Simulation summary

Task: estimate the r2SCAN meta-GGA result for Ga₃Pd₂Gd (space group P6/mmm, #191).
Answer: average volume per atom 17 Å3/atom

Task: estimate the r2SCAN meta-GGA result for the (0 0 1) face of AlAg₂SrSe₄ (space group I222, #23) (3.9 Å slab).
Answer: electronic DOS in a window of about ±0.2 eV centered on the Fermi energy 0.700 states/eV per atom

Q: What does EAM (force field) give for the (11-20) surface of CoNiCu2 (space group P-6m2) (4.9 Å film)?
A: The specific surface energy is 1.9 J m-2.

Task: estimate the mBEEF result for Ga₃InRh₄Ca₂ (space group C222, #21).
Answer: electronic DOS in a window of about ±0.4 eV centered on the Fermi energy 0.387 states/eV per atom

Q: What does GGA-PBEsol give for CrTiAs (space group P6̄2m, #189)?
A: The lattice parameter a is 6.554 Å and the cell parameter along the c axis is 3.292 Å.

Q: What does HSE06 hybrid DFT give for a neutral interstitial fluorine atom in ordered K₀.₄Li₀.₆Br (space group C2/m, #12) (supercell size: 30 atoms)?
A: The theoretical widest DOS gap near the Fermi level EF is 3.983 eV, the theoretical E_gap (HOMO-LUMO) is 1.619 eV, the net μ_spin per cell is 1 μ_B and the highest spin magnetic moment among all atomic sites is 0.387 μ_B.

Q: What does r2SCAN meta-GGA give for PtZr₂Ge₂ (space group P4/mbm, #127)?
A: The lattice parameter a is 6.567 Å and the cell parameter along the c axis is 4.125 Å.

Experimentally, V2MgO4 (I41/amd) has an ordered moment of 0.7 μB (for V, neutron diffraction).
Q: What does DFT-LDA give for V₂MgO₄ (space group I4₁/amd, #141)?
A: The electronic DOS in a window of about ±0.4 eV centered on the Fermi energy is 0.674 states/eV per atom and the highest spin magnetic moment among all atomic sites is 1.760 μ_B.